- rock-salt LiBr: LDA average volume per atom 18.7 Å^3/atom; vs experimental value: volume 20.81 Å³/atom (diffraction)
- B20 RuGe [P2$_{1}$3]: PBEsol average volume per atom 14.1 Å^3/atom
- In1 Na1 Se2 [R$\bar{3}$m]: rVV10 average volume per atom 25.0 Å^3/atom; vs experimental value: volume 23.79 Å³/atom (diffraction)
- Ba2CoWO6 [Fm-3m]: PBE0 average volume per atom 13.3 Å^3/atom; vs experimental value: volume 13.30 Å³/atom (diffraction)
- olivine-type Cd$_{2}$GeO$_{4}$: r2SCAN+D4 average volume per atom 13.6 Å^3/atom; vs experimental value: volume 13.54 Å³/atom (diffraction)
- tiemannite (HgSe): PBE average volume per atom 30.7 Å^3/atom; vs experimental value: volume 28.07 Å³/atom (diffraction)
- Au: rev-vdW-DF2 average volume per atom 17.6 Å^3/atom; vs experimental value: volume 16.96 Å³/atom (diffraction)
- alpha-Fe: HSE06+D3 average volume per atom 11.9 Å^3/atom; vs experimental value: volume 11.78 Å³/atom (298 K, diffraction)
- Cs1 Gd1 Te3 Zn1 [Cmcm]: RPBE average volume per atom 41.0 Å^3/atom; vs experimental value: volume 35.98 Å³/atom (153 K, diffraction)
- defect chalcopyrite CdIn$_{2}$Te$_{4}$: r2SCAN average volume per atom 36.3 Å^3/atom; vs experimental value: volume 34.10 Å³/atom (diffraction)
- TlBiTe2 [R-3m]: revPBE+D3 average volume per atom 33.8 Å^3/atom
- calcite-type manganese carbonate: PBE average volume per atom 10.6 Å^3/atom; vs experimental value: volume 10.32 Å³/atom (diffraction)